First-principles data

evGW0@PBEsol gives a sheet of SbS2 (C2/m, no. 12) (number of layers: 1) a theoretical energy band gap of 2.74 eV.
M08-SO gives Cs4Au2Cu2TeSe2S (P1, no. 1) (remark: doubtful: the step to a band edge, which was taken from another method's bands, may not hold here) a theoretical energy band gap of 4.04 eV.
PBEsol+DMFT predicts that the (010) face of Fe4Co (Fmmm, no. 69) (film 4.0 angstroms in thickness) has a theoretical energy band gap of 0.00 eV.
HSE predicts that the (010) face of SnSeTe (Pnma, no. 62) (film 6.0 angstroms in thickness) has a theoretical energy band gap of 0.88 eV.
LDA predicts that Hf2RuRh (P4/mmm) has a theoretical energy band gap of 0.00 eV.
HISS gives the (100) surface of Rb2TiCl4Br2 (I4/mmm) (14.3 Å film) a theoretical energy band gap of 3.72 eV.
vdW-DF-cx predicts that Mg4Co3RhSi2 (Amm2, no. 38) has a theoretical energy band gap of 0.00 eV.
r2SCAN+D3(BJ)-ATM gives the (100) surface of Ag4ZnIn2 (C2/m) (17.4 Å film) a theoretical energy band gap of 0.00 eV.
vdW-DF3-opt1 predicts that a sheet of HfNb2Te6 (C2/m, no. 12) (number of layers: 1) has a theoretical energy band gap of 0.00 eV.
HSE06+D3(BJ) predicts that a sheet of NbMo2Se4Te2 (Cm, no. 8) (2-layer) has a theoretical energy band gap of 0.00 eV.
HSE gives the (110) face of CdSn4Se5 (I4/mmm, no. 139) (film 11.8 angstroms in thickness) a theoretical energy band gap of 0.90 eV.
HSE predicts that InAlBSb3 (Imm2, no. 44) (remark: doubtful) has a theoretical energy band gap of 0.21 eV.
HSE gives Cd3Hg2STe4 (P1, no. 1) a theoretical energy band gap of 0.71 eV.
HSE predicts that the (100) face of stannite CuZn2InS4 (I-42m, no. 121) (film 13.6 angstroms in thickness) has a theoretical energy band gap of 2.38 eV.
TM gives BaCaCdAsBi (Cmc21) a theoretical energy band gap of 0.36 eV.
GGA-PBEsol gives Mg4PdPtCu6 (R-3m, no. 166) a theoretical energy band gap of 0.00 eV.
HSEsol gives Zr5Cu2Al (I4/mmm, no. 139) a theoretical energy band gap of 0.00 eV.
HSE12 gives the (010) surface of Ba2CaAg2S4 (C2/m) (4.0 Å film) a theoretical energy band gap of 2.98 eV.
vdW-DF3-opt1 gives a (010) film of YAlO3 (about 11 Å thick (on the ordered crystal's own axes)) a theoretical energy band gap of 3.68 eV.
HISS gives the (10-10) face of Ra2SrPo3 (P-3m1, no. 164) (film 17.4 angstroms in thickness) a theoretical energy band gap of 1.52 eV.
HSE gives NaLiCuAs (Ama2, no. 40) a theoretical energy band gap of 0.97 eV.
r2SCAN+SOC gives the (001) face of Sr2Au (Pnnm, no. 58) (film 6.7 angstroms in thickness) a theoretical energy band gap of 0.00 eV.
TASK predicts that ordered Mg0.2Zn0.8O (Immm, no. 71) has a theoretical energy band gap of 2.88 eV. When Mg0.2Zn0.8O (wurtzite, P63mc) is measured, the band gap is 3.58 eV (film, 300 K, UV-Vis transmittance and reflectance).
HSE06+D3(BJ) predicts that H4AlInCl10 (P1, no. 1) has a theoretical energy band gap of 4.93 eV.
N12-SX predicts that the (110) face of Sr2PtH6 (Cmce, no. 64) (film 5.1 angstroms in thickness) has a theoretical energy band gap of 3.44 eV.
HSE gives Cu2CdGeSe4 (Pmn21) a theoretical energy band gap of 0.99 eV. When Cu2CdGeSe4 (Pmn21) is measured, the band gap is 1.2 eV (orthorhombic).
HSEsol predicts that the (10-10) face of TiRhP (P-62m, no. 189) (film 16.2 angstroms in thickness) has a theoretical energy band gap of 0.00 eV.
HSE predicts that the (11-20) face of ordered ScSe0.5S0.5 (R3m, no. 160) (film 7.3 angstroms in thickness) has a theoretical energy band gap of 0.00 eV.
r²SCAN predicts that Co4PtNi (Pmm2, no. 25) has a theoretical energy band gap of 0.00 eV.
LDA predicts that the (010) surface of CsPdBr3 (C2/m) (21.4 Å film) has a theoretical energy band gap of 1.24 eV.
vdW-DF-cx gives Y3NiZn2 (P2/m, no. 10) a theoretical energy band gap of 0.00 eV.
HSEsol gives the (110) face of Rh3Ni (Pmmm, no. 47) (film 8.6 angstroms in thickness) a theoretical energy band gap of 0.00 eV.